Calculated properties

Compound	Symmetry	Functional	Volume [Å³ per atom]	lab value
Ba<sub>3</sub>TeS<sub>2</sub>	P-3m1, no. 164	r2SCAN+rVV10	35.8	-
LiTlCdBr<sub>4</sub>	P2<sub>1</sub>/m, no. 11	r2SCAN+rVV10	29.0	-
YPdPtAg	Pmmm	r2SCAN	17.9	-
V<sub>6</sub>WFe<sub>5</sub>	Immm, no. 71	r2SCAN	13.0	-
Na<sub>3</sub>CuSb<sub>3</sub>	C2/m, no. 12	r2SCAN+rVV10	25.5	-
Zn2(TeO3)Cl2	Pccn	r2SCAN+rVV10	18.9	volume 19.34 Å³/atom (123 K, diffraction)
ScAgAuAl	F-43m, no. 216	r2SCAN	17.5	-
tetragonal CrLaP2Ru	I-4m2	r2SCAN	17.8	-
NaSb	P2<sub>1</sub>/c, no. 14	r2SCAN+rVV10	29.2	volume 29.80 Å³/atom (diffraction)
Zr<sub>4</sub>PTe<sub>5</sub>	C2/m, no. 12	r2SCAN+rVV10	26.6	-
PbCd<sub>2</sub>Ni<sub>2</sub>O<sub>6</sub>	C2/m, no. 12	r2SCAN+U	12.4	-
tetragonal CsPbBr<sub>3</sub>	-	r2SCAN+rVV10	39.5	CsPbBr3 (Pnma): volume 39.66 Å³/atom (293 K, diffraction)
MnW(PO<sub>4</sub>)<sub>2</sub>	P2<sub>1</sub>/m, no. 11	r2SCAN+U	12.2	-
Mg<sub>2</sub>PtCu	I-4m2, no. 119	r2SCAN	15.3	-
Ca<sub>2</sub>Rh<sub>2</sub>Sb	C2/c, no. 15	r2SCAN	21.9	-
Y<sub>2</sub>PdSi	Amm2, no. 38	r2SCAN	22.5	-
C6H5F3N2OS	Pnma	r2SCAN+rVV10	10.6	volume 11.46 Å³/atom (diffraction)
CsUS<sub>3</sub>	Pm-3m, no. 221	r2SCAN+rVV10	28.4	-
V<sub>4</sub>Mo<sub>3</sub>Cr<sub>2</sub>	C2/m, no. 12	r2SCAN	13.6	-
Cu<sub>3</sub>MgMn<sub>4</sub>O<sub>12</sub>	Im-3, no. 204	r2SCAN+U	9.2	-
LiLaNp<sub>2</sub>O<sub>8</sub>	Cmmm, no. 65	r2SCAN+U	14.7	-
K<sub>3</sub>Ba<sub>2</sub>OsO<sub>6</sub>	C2/m, no. 12	r2SCAN	17.7	-
Ag<sub>5</sub>Sn<sub>2</sub>Te<sub>7</sub>	C2, no. 5	r2SCAN+rVV10	32.4	-
Sr5GeSi2	I4/mcm	r2SCAN	32.5	-
NbSi	Cmcm	r2SCAN	15.3	-
CaSc<sub>2</sub>Zr<sub>3</sub>N<sub>6</sub>	C2/m, no. 12	r2SCAN	12.2	-
InTiTaO<sub>6</sub>	P-31c, no. 163	r2SCAN	11.6	-
C<sub>10</sub>H<sub>4</sub>Br<sub>2</sub>N<sub>4</sub>S<sub>4</sub>	P2<sub>1</sub>/c, no. 14	r2SCAN+rVV10	14.8	volume 15.41 Å³/atom (296 K, diffraction)
Nb<sub>6</sub>FeNi	I4/mmm, no. 139	r2SCAN	16.4	-
Sr<sub>2</sub>ZnRuO<sub>6</sub>	P2<sub>1</sub>/c, no. 14	r2SCAN	12.2	-
K<sub>2</sub>NpTe<sub>3</sub>	C2/m, no. 12	r2SCAN+rVV10	37.3	-
Na<sub>3</sub>NiRh<sub>3</sub>S<sub>8</sub>	R-3m, no. 166	r2SCAN	18.5	-